Computed values

Q: What does DFT (PBEsol) give for TeSe (P4/mmm) (-1.5% uniaxial strain along [110])?
A: The volume is 26 Å³ per atom.

Task: estimate the MACE-MPA-0 (machine-learned potential) result for HS$_{3}$Ta (R3m) (external pressure of 2 GPa).
Answer: volume 22 Å³ per atom

Task: estimate the SevenNet-l3i5 (machine-learned potential) result for CrIrO$_{4}$ (Cmmm) (remark: not the ground state).
Answer: volume 11 Å³ per atom

Q: What does PET-OMat-S (machine-learned potential) give for CrNiSe$_{2}$ (P$\bar{3}$m1) (external pressure of 2.5 GPa)?
A: The volume is 16 Å³ per atom.

Q: What does PET-OMat-S (machine-learned potential) give for Co3Au3Sn2 (P-6m2) (-1.5% biaxial strain in the (0001) plane)?
A: The volume is 16 Å³ per atom.

Q: What does PET-MAD-S 1.6 (machine-learned potential) give for Cl$_{6}$K$_{5}$Rb (C2/m) (ε$_{biax}$ = +1.5% in the (100) plane)?
A: The volume is 32 Å³ per atom.

Task: estimate the SevenNet-0 (machine-learned potential) result for Au$_{5}$Br$_{4}$F (I4/mmm) (remark: doubtful: it relaxed to a cell whose proportions differ from the given one's by over 8%).
Answer: volume 26 Å³ per atom

Experiment gives Si (Fd-3m) a volume of 20.02 Å³/atom (298 K, diffraction).
Q: What does DFT (PBE) give for elemental silicon?
A: The volume is 20 Å³ per atom.